Simulation summary

Calculations on the orthorhombic PdGe(010) surface (3.6 Å thick) with GGA-PBEsol yield an average nearest-neighbor distance of 2.502 Å, an extent of the slab's atomic coordinates along the surface normal of 2.699 Å and a shortest interatomic distance of 2.502 Å.
Calculations on a (110) film of AlRu (about 8 Å thick) with GGA-PBEsol yield an electron work function of 4.76 eV.
With LDA, we obtain for the (11-20) surface of InBi (P63/mmc) (4.3 Å film) an electron work function of 4.57 eV.
With PET-OMAD-S (machine-learned potential), we obtain for the (11-20) surface of Li2GeWO6 (R-3) (7.6 Å film) a surface energy of 1.17 J/m2.
With HSE06@PBE, we obtain for N substituting for O (6-fold site) in RbNaH2O2 (Pm) (1 in 12) a computed HOMO-LUMO gap of 2.922 eV, a total spin magnetic moment of the cell of 1 μ_B and a largest on-site spin moment of 0.311 μ_B.
With GGA-PBEsol, we obtain for MnCoS2 (manganese cobalt sulfide) (R-3m, rhombohedral) a magnetic moment of 1.11 μB per atom.
With LDA, we obtain for N substituting for O (10-fold site) in HfZrO4 (P-4m2) (3.12% N) an a-axis lattice constant of 3.557 Å, a c-axis lattice parameter of 5.079 Å, an average bond length at the dopant site (10 nearest neighbors) of 2.418 Å and a change in average atomic volume of 0.384 %.
Calculations on the (110) facet of AgInTe2 (silver indium telluride) (I-42d, tetragonal) (9.0 Å thick) with GGA-PBE yield a valence band maximum below the vacuum level of 5.04 eV.
With GGA-PBE, we obtain for the D019 NbCo3(0001) surface (6.2 Å thick) an average nearest-neighbor distance of 2.491 Å, an extent of the slab's atomic coordinates along the surface normal of 4.062 Å and a shortest interatomic distance of 2.444 Å.
Calculations on the fcc Cu(110) surface (7.5 Å thick) with GGA-PBEsol yield an electron work function of 4.56 eV. In experiments on the (110) surface of Cu (Fm-3m), the work function is 4.48 eV (fcc, single crystal, (110) face, photoemission).
Calculations on the (010) surface of WMo2 (Fmmm) (11.1 Å film) with r²SCAN yield an average nearest-neighbor distance of 2.673 Å, an extent of the slab's atomic coordinates along the surface normal of 8.776 Å and a shortest interatomic distance of 2.654 Å.
With GGA-PBEsol, we obtain for a sheet of Zr3SeS5 an E_f of -1.53 eV per atom.
Calculations on the (010) surface of Ta2WCN2 (Amm2) (7.3 Å film) with GGA-PBEsol yield a computed bandgap energy of 0.00 eV.
Calculations on the intermetallic AlCu(11-20) surface (P-6m2, hexagonal) (9.8 Å thick) with revPBE yield an average DOS within approximately ±0.2 eV of the Fermi level of 0.299 states/eV per atom.
With r²SCAN, we obtain for the (10-10) facet of TiCrSb2 (titanium chromium antimonide) (P-3m1, trigonal) (14.0 Å thick) (remark: doubtful) a magnetic moment of 0.64 μB per atom.
Calculations on Sb2Se3 (Pnma, orthorhombic) with rSCAN (remark: doubtful: the k-points may have missed a band edge, or a crossing of bands) yield a computed bandgap energy of 1.01 eV. When it is measured, the band gap is 1.2 eV (orthorhombic, 0 K, approximate).
Calculations on a niobium dopant on a molybdenum site (Nb(Mo)) in ReO3-type MoO3 (Pm-3m, cubic) (1 out of 8) with optB88-vdW (remark: doubtful: it includes the strain energy of another functional's geometry) yield a substitution energy E_sub of -1.17 eV.
Calculations on a neutral lanthanum-site vacancy (V(La)) in intermetallic La4Mg3Zn (Im-3m, cubic) (supercell size: 32 atoms) with GGA-PBE yield an average DOS within approximately ±0.4 eV of the Fermi level of 1.058 states/eV per atom.
Calculations on thiospinel CuCr4FeS8 with PBE+D2 (remark: not the ground state) yield an average DOS within approximately ±0.4 eV of the Fermi level of 0.547 states/eV per atom, a spin polarisation near the Fermi level of 7.47 % and a largest on-site spin moment of 2.553 μ_B. When it is measured, the ordered moment is 3.06 μB (powder, for Fe, neutron diffraction).
With GGA-PBE, we obtain for an aluminum dopant on a germanium site (Al(Ge)) in WGeSi (I4mm, tetragonal) (1 out of 9) an average DOS within approximately ±0.4 eV of the Fermi level of 0.220 states/eV per atom.
Calculations on In4GaAs5 (indium gallium arsenide) (Cm, monoclinic) with GGA-PBEsol yield a mean atomic volume of 27.2 Å³ per atom.
Calculations on the SiSe2(110) surface (I-42d, tetragonal) (8.0 Å thick) with r²SCAN yield a valence band maximum below the vacuum level of 6.46 eV.
With LAK, we obtain for the cubic CdTe(110) surface (9.4 Å thick) an E_vac − E_CBM of 3.73 eV. In the lab, CdTe (F-43m) shows an electron affinity of 4.28 eV.
With HSE, we obtain for the (110) surface of MgTe (F-43m) (20.7 Å film) a computed bandgap energy of 3.19 eV. Experiment gives bulk MgTe (F-43m) a band gap of 3.67 eV (2 K).